crystal; space group; case; functional; result; lab value
ScBiS2; P1; -; r2SCANh; calculated smallest direct gap 1.277 eV; -
Mg2SiO4; P-3m1; +1.2% uniaxial strain along [11-20]; hybrid DFT (HSE06); calculated smallest direct gap 6.635 eV; unstrained Mg2SiO4 (forsterite, Pnma): optical gap 7.5 eV (single crystal, onset of absorption, possibly excitonic, band gap may be higher, optical transmission)
monoclinic LuBiO₄; C2/c; lattice fixed to that of ScBiO₄; DFT (LDA); calculated smallest direct gap 0.931 eV; -
orthorhombic ZnGePAs; I2₁2₁2₁; -; hybrid DFT (HSE06); calculated smallest direct gap 1.712 eV; -
ZnCd2Al2Se6; P1; -; DFT-PBEsol; calculated smallest direct gap 1.479 eV; -
tetragonal ZnHg₂Te₃; I4̄m2; -; hybrid DFT (HSE06); calculated smallest direct gap 0.546 eV; -
fluorite CdF2; Fm-3m; -2.25% uniaxial strain along [111]; DD-r2SCANH; calculated smallest direct gap 7.941 eV; unstrained CdF2 (Fm-3m): smallest direct gap 8.4 eV
monoclinic GeSi₂; C2/m; -; hybrid DFT (HSE06); calculated smallest direct gap 1.630 eV; -
rhombohedral Pb₃MgS₃Se; R3m; -; hybrid DFT (HSE06); calculated smallest direct gap 1.122 eV; -
trigonal In₂AlP₂As; P3m1; ε_biax = -4.5% in the (0001) plane; M06; calculated smallest direct gap 2.158 eV; -
F; P63/m; at 1 GPa; r2SCAN+D3(BJ); calculated smallest direct gap 4.095 eV; -
tetragonal MgAg₂SnSe₄; I4̄2m; ε_biax = -0.5% in the (100) plane; HSEsol; "calculated smallest direct gap 0.973 eV; energy relative to the unstrained cell 0.167 meV/atom; mean in-plane stress, positive in tension -0.198 GPa"; -
orthorhombic ordered Ba₀.₅Sr₀.₅O₂; Cmmm; ε_biax = +1% in the (100) plane; RS-DDH; calculated smallest direct gap 5.514 eV; -
rhombohedral NaGeP; R3m; -; DFT-PBEsol; calculated smallest direct gap 1.547 eV; -
orthorhombic Ca₂SnTe₃; Immm; +1% strain applied along the [010] axis; GLLB-SC; calculated smallest direct gap 2.010 eV; -
monoclinic CsKCd₂SPo₂; Cm; ε_biax = +2.4% in the (001) plane; hybrid DFT (HSE06); "calculated smallest direct gap 1.653 eV; energy relative to the unstrained cell 3.888 meV/atom; mean in-plane stress, positive in tension 0.670 GPa"; -